Calculations on Ca3ZnO4 (space group P-6m2) with MACE-MPA-0 (machine-learned potential) yield a bulk modulus of 85 GPa.
Calculations on Li5PS4Cl2 (space group Amm2) with revPBE yield a hole mass (harmonic mean over directions) of 1.451 m_e.
With PW91, we obtain for LuScSi2O7 (space group C2) (+1.6% isotropic strain within the (010) plane) (remark: doubtful) a hole mass (harmonic mean over directions) of 2.235 m_e.
With PBE+D3(BJ), we obtain for MoSSe (space group P6_3mc) an energy relative to the P3m1 order of -4.712 meV/atom.
Calculations on Ni21In2P6 (space group Fm-3m) with PBE yield a lattice constant a of 11.09 Å. Experiment gives it a = 11.112 Å (C6Cr23 type).
Calculations on Al8PAs7 (space group Pm) with MS2 (remark: doubtful: it includes the strain energy of another functional's geometry) yield a formation energy of -0.61 eV per atom.
Calculations on scandium orthotantalate (space group I-4m2) (uniaxial [100] strain of +3%, laterally clamped) with GLLB-SC yield a calculated smallest direct gap of 5.354 eV.
With PBEsol, we obtain for MoHfO4 (space group Cmmm) (at 8 GPa) a density of states within about 0.2 eV of the Fermi level of 0.321 states/eV per atom, a spin polarisation near the Fermi level of 96.87 % and a largest spin moment on one atom of 1.043 μB.
With PBE, we obtain for PbNbO3 (space group Pm-3m) (cell parameters taken from BaNbO3) a mean distance to the nearest neighbour of 2.231 Å and a mean distance from the Pb site to its 12 nearest neighbours of 2.914 Å.
Calculations on Ta2WTiSi4 (space group Pmm2) with PBE yield a formation energy of -0.26 eV per atom.
Calculations on epsilon-FeSi (space group P213) (-0.5% biaxial strain in the (111) plane) with PBE yield a lattice constant a of 4.437 Å, a density of 6.382 g/cm³, a mean distance to the nearest neighbour of 2.273 Å, a shortest distance from Si to its first shell of neighbours of 2.270 Å, a longest distance from Si to its first shell of neighbours of 2.763 Å and a strain normal to the (111) plane of 0.280 %. As measured, unstrained FeSi (P213) has a density of 6.162 g/cm³ (X-ray). As measured, unstrained FeSi (cubic, P213) has a = 4.49 Å.
With PBEsol, we obtain for GaAlSe3 (space group Cm) a calculated band gap of 0.69 eV.
Calculations on Fe4S3Te (space group P4mm) (+3% isotropic strain within the (001) plane) with PBE+D3(BJ) (remark: doubtful) yield a volume of 17.1 Å³ per atom.
With PW91, we obtain for SiRu (space group R-3m) a formation energy of -0.36 eV per atom. In the lab, SiRu (phase not stated) shows a formation enthalpy of -15.9 kcal/mol, or -0.345 eV/atom (298 K).
Calculations on Cd2SeSO8 (space group Pm) (+2% isotropic strain within the (001) plane) with SevenNet-0 (machine-learned potential) yield a volume of 14.0 Å³ per atom.
With PBEsol, we obtain for L12 Fe3Pt (space group Pm-3m) an elastic constant C44 of 105.2 GPa, a largest spin moment on one atom of 2.522 μB, a Poisson's ratio (Hill average) of 0.348, a longitudinal speed of sound in a polycrystal of 4.671 km/s, a transverse speed of sound in a polycrystal of 2.256 km/s and an elastic Debye temperature of 326.8 K. Measurements on Fe3Pt (Pm-3m) find an ordered moment of 2.7 μB (for Fe).
Calculations on Cd2Sc2O5 (space group P-3m1) (at 4 GPa) with vdW-DF2 yield a volume of 13.3 Å³ per atom.
With SevenNet-0 (machine-learned potential), we obtain for a two-dimensional (2D) nanosheet of MoSeTe a lowest optical phonon at the zone centre (negative if imaginary) of 92.42 cm⁻¹.
With PET-OMat-S (machine-learned potential), we obtain for HfZn (space group Pm-3m) a shear modulus (Hill average) of 42.03 GPa, a Young's modulus (Hill average) of 112.3 GPa, an elastic constant C11 of 137.8 GPa, an elastic constant C12 of 102.7 GPa, an elastic constant C44 of 74.44 GPa and a Poisson's ratio (Hill average) of 0.336.
Calculations on HfZnO3 (space group R32) with PBEsol yield a volume of 11.6 Å³ per atom.
Calculations on Ge3C (space group P3m1) with GFN1-xTB (tight binding) (remark: without LO-TO splitting) yield a highest zone-center phonon frequency of 580 cm⁻¹.
With PBE+D3(BJ), we obtain for In3NAs2 (space group I-4m2) a volume of 24.1 Å³ per atom.
Calculations on Pd2Ni5 (space group Immm) with optB88-vdW yield a density of states within about 0.2 eV of the Fermi level of 1.666 states/eV per atom, a spin polarisation near the Fermi level of -79.54 % and a largest spin moment on one atom of 0.737 μB.
With SevenNet-l3i5 (machine-learned potential), we obtain for Ga2ScBN4 (space group Pm) a formation energy of -0.69 eV per atom.